First-principles data

compound	space group	system	method	remark	result	experimental value
Hf3NbAl2	P-3m1	(10-10) surface, 8.3 Å film	vdW-DF-cx	-	work function 3.5 eV	-
Ti3Pd3SiGe2	P-62m, hexagonal	-	PET-MAD-S 1.6 (machine-learned potential)	-	volume 15 Å³ per atom	-
ordered Si2.5Sn1.5C	Cm, monoclinic	neutral Si vacancy defect (VSi) (next to 3 C), 30-atom cell, from the pure elements	DFT-HSE06	doubtful: it includes the strain energy of another functional's geometry	formation energy 3.9 eV	-
Ti2Al2Hf2C5	R-3m	Si substituting for C (5-fold site), 1 in 15	DFT-r2SCAN	doubtful: the cells may differ in a second way, such as a distortion that only some of them made, so their differences needn't come from the stated change	density of states N(E) averaged over approximately EF ± 0.4 eV 0.275 states/eV per atom	-
MgHg2ZnS4	R3m	Au substituting for Zn, 1 in 4	DFT-PBEsol	-	energy of substitution 2.3 eV	-
In4Ga3Sb7	Imm2, orthorhombic	neutral Ga vacancy defect (VGa) (site 2 of 3), 28-atom cell, from the pure elements	DFT (LDA)	doubtful: it includes the strain energy of another functional's geometry	formation energy 2.4 eV	-
FeCo4(10-11) slab	P-3m1, trigonal	8.5 Å film	EAM (force field)	-	surface energy σ 2.1 J m-2	-
Cu3Nb2O8	P-1, triclinic	-	DFT-r2SCAN	not the ground state	lattice parameter a 5.184 Å; unit cell dimension b 5.468 Å; lattice parameter c 6.038 Å; calculated density 5.592 g/cc; avg. NN distance rNN 1.902 Å; shortest nearest-neighbor distance 1.853 Å	a = 5.183, b = 5.486, c = 6.014 Å (triclinic, Cu3NbTaO8 type, 300 K, single crystal X-ray diffraction, on the paper's own axes)